DFT results

compound; space group; system; method; result; experiment
triclinic Cs2PbO2; P-1, No. 2; -; hybrid DFT (HSE06); computed least direct gap 2.70 eV; -
halite (NaCl); -; -; r2SCAN0; "computed least direct gap 7.76 eV; density 2.21 g/cm³; energy above competing phases -529 meV/atom"; band gap = 8.6 eV (298 K), density = 2.16 g/cm³ (300 K)
rhombohedral SrSiF6; R-3m, No. 166; -; DFT (r2SCAN); computed least direct gap 8.69 eV; -
Ca3C2O5(SO4)2; P2; -; hybrid DFT (HSE06); computed least direct gap 7.11 eV; -
CsAuSe3; C2/c; -; hybrid DFT (HSE06); computed least direct gap 2.04 eV; -
hexagonal KNiIO6; P-6c2, No. 188; no spin; DFT-PBE; computed least direct gap 1.26 eV; -
Ra2LaOsO6; Fm-3m; -; hybrid DFT (HSE06); "computed least direct gap 2.18 eV; density 9.02 g/cm³; energy above competing phases -113 meV/atom"; -
monoclinic BiOsSe; P2_1/c, No. 14; -; hybrid DFT (HSE06); computed least direct gap 1.44 eV; -
trigonal Cs2LiScBr6; P-3m1, No. 164; -; hybrid DFT (HSE06); computed least direct gap 4.50 eV; -
RbPdAuCl4; P21/c; -; DFT (r2SCAN); computed least direct gap 0.21 eV; -
tetragonal AuClF; I-42d, No. 122; -; hybrid DFT (HSE06); computed least direct gap 2.49 eV; -
trigonal La2BrCl2; P-3m1, No. 164; -; HSEsol; "computed least direct gap 1.12 eV; density 4.29 g/cm³; energy above competing phases 80 meV/atom"; -
2H-WSe2; -; -; hybrid DFT (HSE06); computed least direct gap 1.94 eV; smallest direct gap = 1.69 eV (as the energy of the A exciton, extrapolated to 0 K, by reflectance contrast spectroscopy, on a flake 20 nm thick)
orthorhombic CuZnGaS3; C222, No. 21; -; DFT (r2SCAN); computed least direct gap 1.28 eV; -
tetragonal K2MnOF4; P4/mmm, No. 123; -; r2SCANh; "computed least direct gap 3.30 eV; density 3.00 g/cm³"; -
tetragonal Ba3Hf2O7; I4/mmm, No. 139; -; hybrid DFT (HSE06); computed least direct gap 5.29 eV; -